How well do first-principles methods describe BaAg2Ge2 (I4/mmm)?

Volume
- lab: 22.42 Å³/atom (diffraction)
- calculated, PBEsol: 22.12 Å³/atom
- calculated, r²SCAN: 22.99 Å³/atom
- calculated, r²SCAN+SOC: 22.97 Å³/atom
- calculated, PET-OMAD-S (machine-learned potential): 22.13 Å³/atom
- calculated, r²SCAN-L: 23.24 Å³/atom
- calculated, PET-OMat-S (machine-learned potential): 23.66 Å³/atom
- calculated, MACE-MPA-0 (machine-learned potential): 23.56 Å³/atom
- calculated, HSE12s+SOC: 23.25 Å³/atom
- calculated, PBE: 23.51 Å³/atom
- calculated, SevenNet-l3i5 (machine-learned potential): 23.77 Å³/atom
- calculated, HSE06: 23.15 Å³/atom
- calculated, LDA: 21.37 Å³/atom
- calculated, r²SCAN+rVV10: 22.58 Å³/atom
- calculated, WC: 22.25 Å³/atom

Lattice constant c
- lab: 10.69 Å (diffraction)
- calculated, PBEsol: 10.59 Å
- calculated, r²SCAN: 10.72 Å

Lattice constant a
- lab: 4.58 Å (diffraction)
- calculated, r²SCAN: 4.627 Å
- calculated, PBEsol: 4.562 Å